crystal, symmetry, functional, result, observed
bismuth oxide (Bi2O3), P-42_1c, HSE06, average volume per atom 17.7 Å^3/atom, volume 16.91 Å³/atom (diffraction)
Hf3GaC2, P6_3/mmc, G₀W₀@r2SCAN, G0W0 electron lifetime at 2 eV 11.3 fs; hot-electron inelastic mean free path at 2 eV calculated with G0W0 6.2 nm; hot-electron inelastic mean free path at 5 eV calculated with G0W0 1.11 nm; G0W0 hole lifetime at 2 eV 10.0 fs; G0W0 hole inelastic mean free path at 2 eV 3.5 nm, -